DFT results

Task: estimate the GGA-PBEsol result for cubic Au₃Li [Pm3̄m, No. 221].
Answer: atomic volume 15.8 Å^3/atom
Experiment gives it a volume of 15.68 Å³/atom (diffraction).

Task: estimate the MACE-MPA-0 (machine-learned potential) result for cubic aluminum arsenide (-2.25% equibiaxial strain in (001)).
Answer: atomic volume 23.0 Å^3/atom
Experimentally, unstrained AlAs (F-43m) has a volume of 22.67 Å³/atom (diffraction).

Q: What does RPBE give for antifluorite beryllium carbide?
A: The atomic volume is 7.0 Å^3/atom.
Measurements on it find a volume of 6.77 Å³/atom (diffraction).

Task: estimate the GGA-PBEsol result for rhombohedral AlBNAs [R3m, No. 160] (ε_[0001] = -1%, uniaxial).
Answer: atomic volume 12.3 Å^3/atom

Q: What does PET-MAD-S 1.6 (machine-learned potential) give for tetragonal ordered Mg₀.₅Cd₀.₅Se [P4̄m2, No. 115]?
A: The atomic volume is 27.5 Å^3/atom.

Task: estimate the rigid-ion Morse (force field) result for MgZnO2 [R-3m] (+4.5% biaxial strain in the (0001) plane).
Answer: atomic volume 9.9 Å^3/atom

Task: estimate the PET-OMat-S (machine-learned potential) result for anatase titanium dioxide [I4₁/amd, No. 141] (+1% equibiaxial strain in (001)).
Answer: atomic volume 11.8 Å^3/atom
Experimentally, unstrained TiO2 (I41/amd) has a volume of 11.36 Å³/atom (diffraction).

Q: What does bond-order (force field) give for wurtzite zinc telluride [P6₃mc, No. 186]?
A: The atomic volume is 27.4 Å^3/atom.
Experimentally, it has a volume of 27.59 Å³/atom (diffraction).

Task: estimate the GGA-PBEsol result for hexagonal SnCsAs [P6₃mc, No. 186].
Answer: atomic volume 34.9 Å^3/atom

Q: What does rSCAN give for zincblende gallium phosphide [F4̄3m, No. 216] (-0.75% equibiaxial strain in (001))?
A: The atomic volume is 20.4 Å^3/atom.
As measured, unstrained GaP (F-43m) has a volume of 20.24 Å³/atom (diffraction).

Task: estimate the GGA-PBEsol result for A15 V3Pt [Pm-3n].
Answer: atomic volume 13.4 Å^3/atom
Measurements on it find a volume of 13.89 Å³/atom (diffraction).

Task: estimate the GGA-PBE result for cubic aluminum phosphide.
Answer: atomic volume 20.9 Å^3/atom